rev-vdW-DF2 run on tetragonal PbSnS2 (#99) finished: density = 6.360 g/cm³, mean distance to the nearest neighbour = 2.778 Å, lattice constant a = 5.002 Å, mean distance from the Pb site to its 4 nearest neighbours = 2.858 Å [experiment: PbSnS2 (teallite, Pnma): density 6.36 g/cm³]
GGA-PBEsol run on In2Ga3As5 (R3m), +1% biaxial strain in the (0001) plane finished: volume = 25.3 Å³ per atom
PBE0@PBE run on hexagonal ZnLa2P2Te (#187), biaxial ε∥ = -0.75%, (0001) plane finished: calculated band gap = 2.55 eV
TPSS run on monoclinic Cd3S2Se (#8), under biaxial strain of -2.25% in the (100) plane, other dimensions fixed finished: hole mass (harmonic mean over directions) = 0.332 m_e
GGA-PBE run on orthorhombic Ta3Mo2C5 (#71), biaxial ε∥ = +1%, (100) plane finished: volume = 11.1 Å³ per atom
PET-OMat-S (machine-learned potential) run on trigonal Hf4Al2CN (#164), biaxial ε∥ = -0.8%, (0001) plane finished: volume = 16.1 Å³ per atom
GGA-PBEsol run on ZrTi2Cr2N5 (R3m) (remark: doubtful: it includes the strain energy of another functional's geometry) finished: energy of formation = -1.57 eV per atom
rev-vdW-DF2 run on Bi4Se3Te3 (C2/m) finished: volume = 32.3 Å³ per atom
WC run on CdSeMoO6, free-standing 2D crystal, +3% in-plane biaxial strain finished: electron affinity = 5.61 eV
r²SCAN run on orthorhombic HfTi3N2 (#31) finished: lattice constant a = 3.084 Å, lattice constant b = 10.07 Å, lattice constant c = 5.048 Å, density = 7.415 g/cm³, mean distance to the nearest neighbour = 2.103 Å, shortest distance from Ti to its first shell of neighbours = 2.078 Å
GGA-PBE run on PbSnO2, free-standing 2D crystal finished: ionization potential = 4.63 eV
GGA-PBE run on monoclinic Al6N5P (#8), biaxial ε∥ = -2%, (001) plane finished: mean electron mass = 0.27 electron masses
CHGNet 0.3.0 (machine-learned potential) run on tetragonal Na3Ag2 (#123), at 1 gigapascals finished: volume = 24.3 Å³ per atom
GGA-PBEsol run on TiTaGe2 (Cmmm) finished: density = 9.691 g/cm³, mean distance to the nearest neighbour = 2.594 Å, lattice constant a = 3.595 Å, lattice constant b = 4.698 Å, lattice constant c = 7.589 Å, mean distance from the Ta site to its 12 nearest neighbours = 2.889 Å
GLLB-SC run on trigonal ScIn2GaN4 (#156), biaxial ε∥ = -1.2%, (0001) plane finished: mean electron mass = 0.18 electron masses
GGA-PBE run on Ba2BiSbO6 (P4/mmm) finished: density of states within about 0.2 eV of the Fermi level = 0.149 states/eV per atom
r²SCAN run on orthorhombic Ga7InN8 (#65), constrained to the Sc7InN8 lattice (remark: doubtful: the gap is so narrow that the bands may be crossed or inverted) finished: calculated band gap = 0.04 eV
GGA-PBE run on CsCl-type TaRu finished: volume = 16.0 Å³ per atom [experiment: volume 16.19 Å³/atom (diffraction)]
PBE+D3(BJ) run on monoclinic CuInBr4 (#10) finished: lowest optical phonon at the zone centre (negative if imaginary) = 11.46 cm⁻¹
DFT-LDA run on Hf5CN4 (R-3m), -1.5% biaxial strain in the (0001) plane finished: density of states within about 0.2 eV of the Fermi level = 0.271 states/eV per atom, energy relative to the unstrained cell = 9.052 meV/atom, mean in-plane stress, positive in tension = -8.223 GPa
MACE-MPA-0 (machine-learned potential) run on hexagonal YRu3AlSi (#194) finished: volume = 16.5 Å³ per atom
PET-OMat-S (machine-learned potential) run on Fe2Co2Ni3 (I4mm) finished: lowest optical phonon at the zone centre (negative if imaginary) = 91.12 cm⁻¹
SevenNet-0 (machine-learned potential) run on hexagonal CoIr (#194) (remark: not the ground state) finished: energy of formation = 0.07 eV per atom
SCAN run on BiI3, free-standing 2D crystal finished: calculated band gap = 2.77 eV
GGA-PBE run on hexagonal Mo3Mn3Pt2 (#187), +2.4% [1-100] uniaxial strain finished: density of states within about 0.2 eV of the Fermi level = 0.964 states/eV per atom
LAK run on SnPb2S3 (Immm), +4.5% biaxial strain in the (001) plane, other dimensions held finished: energy relative to the unstrained cell = 38.59 meV/atom, mean in-plane stress, positive in tension = 4.567 GPa
PET-MAD-S 1.6 (machine-learned potential) run on cubic Sr2TiNbO6 (#225), +1.5% [110] uniaxial strain finished: volume = 12.7 Å³ per atom
vdW-DF2 run on orthorhombic Ba2BiTaO6 (#25), biaxial ε∥ = +3%, (100) plane finished: energy relative to the unstrained cell = 12.79 meV/atom, mean in-plane stress, positive in tension = 3.419 GPa
PW91 run on W2SSe3, sheet, +3% uniaxial strain in its plane, at right angles to a shortest lattice vector finished: mean electron mass = 0.32 electron masses
GGA-PBEsol run on alpha-cristobalite SiO2 (#92), sheared by +2.25% between the [110] and [001] axes (remark: without LO-TO splitting) finished: top optical phonon = 1177 cm⁻¹ [experiment: unstrained SiO2 (P41212): highest zone-centre phonon 1196 cm⁻¹ (powder, infrared spectroscopy)]
PBE+D3(BJ) run on CdZnAsCl (P3m1) finished: volume = 25.7 Å³ per atom
WC run on tetragonal ScAg4 (#87) finished: density of states at the Fermi level = 0.356 states/eV per atom